Calculated properties

We ran PET-OMat-S (machine-learned potential) on HfZrSbP (R3m) (remark: without LO-TO splitting) and found that its highest-frequency Γ mode without LO–TO splitting is 364 1/cm.

We ran PBEsol on Os₃As₂ (P3̄m1) (+4.5% shear strain between [0001] and [11-20]) (remark: without LO-TO splitting) and found that its highest-frequency Γ mode without LO–TO splitting is 283 1/cm.

We ran LDA on YAgGa₂Al (I4̄m2) (remark: without LO-TO splitting) and found that its highest-frequency Γ mode without LO–TO splitting is 287 1/cm.

When ZrTaW₂Ge₂ (P4mm) is calculated with PBEsol (remark: without LO-TO splitting), the highest-frequency Γ mode without LO–TO splitting is 266 1/cm.

When La₄Pt₄SbP₃ (Imm2) is calculated with PBEsol (remark: without LO-TO splitting), the highest-frequency Γ mode without LO–TO splitting is 364 1/cm.

When SrAg (R3̄m) is calculated with HSE06 (remark: without LO-TO splitting), the highest-frequency Γ mode without LO–TO splitting is 148 1/cm.

We ran PET-OMAD-S (machine-learned potential) on CuAl3P2Se2 (P-4m2) (remark: without LO-TO splitting) and found that its highest-frequency Γ mode without LO–TO splitting is 444 1/cm.

When HgAlSe (P6̄m2) is calculated with PBEsol (remark: without LO-TO splitting), the highest-frequency Γ mode without LO–TO splitting is 391 1/cm.

When LaPdAsF (P4/nmm) is calculated with PBEsol (remark: without LO-TO splitting), the highest-frequency Γ mode without LO–TO splitting is 250 1/cm.

When Rh₃NiGa₂ (P3̄m1) (+1.5% shear strain between [0001] and [11-20]) is calculated with r2SCAN (remark: without LO-TO splitting), the highest-frequency Γ mode without LO–TO splitting is 244 1/cm.

When Pt2Si (I4/mmm) (+1.8% shear strain between [110] and [001]) is calculated with MACE-MPA-0 (machine-learned potential) (remark: without LO-TO splitting), the highest-frequency Γ mode without LO–TO splitting is 313 1/cm.

When W2SiC (Imm2) is calculated with HISS (remark: without LO-TO splitting), the highest-frequency Γ mode without LO–TO splitting is 548 1/cm.

When Cu₂ZnGeTe₄ (I4̄2m) (+1.5% uniaxial strain along [100]) is calculated with r2SCAN (remark: without LO-TO splitting), the highest-frequency Γ mode without LO–TO splitting is 221 1/cm.

We ran PBEsol on CuAlSn2O6 (R3) (remark: without LO-TO splitting) and found that its highest-frequency Γ mode without LO–TO splitting is 639 1/cm.

We ran PBEsol on Mg₃Zn₂Se₂Te₃ (R3m) (+3% biaxial strain in the (10-10) plane, other dimensions held) (remark: without LO-TO splitting) and found that its highest-frequency Γ mode without LO–TO splitting is 291 1/cm.

We ran PBEsol on rock-salt GaTe (Fm-3m) (remark: without LO-TO splitting) and found that its highest-frequency Γ mode without LO–TO splitting is 91 1/cm. Experimentally, GaTe (C2/m) has a highest zone-centre phonon of 284 cm⁻¹ (Raman scattering).

We ran r2SCAN on Sr₃VPO₈ (R3m) (at 10 GPa) (remark: without LO-TO splitting) and found that its highest-frequency Γ mode without LO–TO splitting is 1065 1/cm.

When SrLaAg₂Ga₂ (P3̄m1) (+2.4% uniaxial strain along [11-20], other dimensions held) is calculated with r2SCAN (remark: doubtful: the k-mesh, or the interpolation on it, may be too coarse; without LO-TO splitting), the highest-frequency Γ mode without LO–TO splitting is 152 1/cm.

We ran PBEsol on Sn₂GeSi₂ (R3̄m) (+0.8% biaxial strain in the (0001) plane) (remark: without LO-TO splitting) and found that its highest-frequency Γ mode without LO–TO splitting is 385 1/cm.

When zircon-type lutetium vanadate is calculated with r2SCAN (remark: without LO-TO splitting), the highest-frequency Γ mode without LO–TO splitting is 924 1/cm. Experimentally, it has a highest zone-centre phonon of 901 cm⁻¹ (Raman).

When zirconium monosilicide (Pm3̄m) is calculated with PBEsol (remark: without LO-TO splitting), the highest-frequency Γ mode without LO–TO splitting is 235 1/cm.

When SrZnOTe (P6₃mc) is calculated with MACE-MPA-0 (machine-learned potential) (remark: without LO-TO splitting), the highest-frequency Γ mode without LO–TO splitting is 555 1/cm.

When HfPd (Cmcm) is calculated with WC (remark: without LO-TO splitting), the highest-frequency Γ mode without LO–TO splitting is 180 1/cm.

When Au₂CaSnS₃Te (Cm) is calculated with r2SCAN (remark: without LO-TO splitting), the highest-frequency Γ mode without LO–TO splitting is 368 1/cm.